DFT results

[MACE-MPA-0 (machine-learned potential)] LaLuMgO4 [Aem2]: cell volume per atom = 13.1 Å³ per atom
[r²SCAN] AsB3InP3 [Cm], +1% biaxial strain in the (001) plane: cell volume per atom = 15.6 Å³ per atom
[PET-OMAD-S (machine-learned potential)] Al4Bi3In2P3 [P3m1]: cell volume per atom = 27.3 Å³ per atom
[r2SCAN+rVV10] Mn7CuO8 [P4/mmm] (remark: not the ground state): cell volume per atom = 10.6 Å³ per atom
[HSE] AsMgPSi [C2], I212121 order: cell volume per atom = 22.0 Å³ per atom
[PET-OMat-S (machine-learned potential)] chalcopyrite CuGaS2 [I-42d]: cell volume per atom = 19.1 Å³ per atom; vs experiment: volume = 18.72 Å³/atom (diffraction)
[r²SCAN] AlCuMg2S4 [I-42m]: cell volume per atom = 20.4 Å³ per atom
[GGA-PBEsol] Ba2GeO4 (dibarium germanate) [Ama2]: cell volume per atom = 17.6 Å³ per atom
[HSE] CaVCrB6 [Imm2], +1.6% biaxial strain in the (001) plane: cell volume per atom = 9.5 Å³ per atom
[BEEF-vdW] In5PBi4 [I-4], at 3 GPa: cell volume per atom = 35.1 Å³ per atom
[Stillinger-Weber (force field)] HgSe2Zn [Cm], +1.5% uniaxial strain along [11-20]: cell volume per atom = 25.4 Å³ per atom
[SCAN0] AgAu2PSe4 [I-42m]: cell volume per atom = 24.0 Å³ per atom
[GGA-PBEsol] Au2CdGeS3Te [Cm]: cell volume per atom = 23.7 Å³ per atom
[DFT-LDA] MnNiSc2 [P4/mmm] (remark: doubtful): cell volume per atom = 14.6 Å³ per atom
[HSE] CuNiPt10 [P2/m]: cell volume per atom = 14.9 Å³ per atom
[r²SCAN] MnFe3Te4 [P-42m]: cell volume per atom = 26.8 Å³ per atom
[GGA-PBEsol] TiS2 (titanium disulphide) [C2/m]: cell volume per atom = 21.3 Å³ per atom; vs experiment: TiS2 (P-3m1): volume = 18.96 Å³/atom (diffraction)
[r2SCAN-L] Ag2BaSSe3Sn [Cm]: cell volume per atom = 27.6 Å³ per atom
[GGA-PBEsol] L10 FeNi [P4/mmm]: cell volume per atom = 10.7 Å³ per atom; vs experiment: volume = 11.49 Å³/atom (diffraction)
[PET-OMat-S (machine-learned potential)] GeLa6S2Te3 [C2/m]: cell volume per atom = 30.6 Å³ per atom
[PET-OMat-S+D3(BJ) (machine-learned potential)] AuCuRb2Te2 [C2/m]: cell volume per atom = 37.3 Å³ per atom
[PET-OMat-S (machine-learned potential)] Ti4Mn [I4/m]: cell volume per atom = 15.7 Å³ per atom
[TM] CuBC4N4 (copper(I) tetracyanoborate) [P-43m], +1% biaxial strain in the (110) plane: cell volume per atom = 15.8 Å³ per atom
[r2SCAN+D3(BJ)] NbMo2S3Se3 [Cm]: cell volume per atom = 19.6 Å³ per atom
[HSE] MoPt3 [Pm-3m]: cell volume per atom = 15.3 Å³ per atom
[SG4] InNV2 [R3m]: cell volume per atom = 12.7 Å³ per atom
[rev-vdW-DF2] GaSe2Ta2 [R-3m]: cell volume per atom = 19.6 Å³ per atom
[r²SCAN] Cu2ScAlSe4 [I-42m]: cell volume per atom = 22.9 Å³ per atom
[GGA-PBEsol] AsCs3F6 [Fm-3m]: cell volume per atom = 22.3 Å³ per atom
[SevenNet-l3i5 (machine-learned potential)] Ir3MnPt [R3m], at 2.5 GPa: cell volume per atom = 13.9 Å³ per atom
[OFR2] NbC (columbium carbide) [P63/mmc]: cell volume per atom = 11.1 Å³ per atom; vs experiment: NbC (Fm-3m): volume = 11.16 Å³/atom (diffraction)
[GGA-PBEsol] F6TlU [R-3]: cell volume per atom = 17.3 Å³ per atom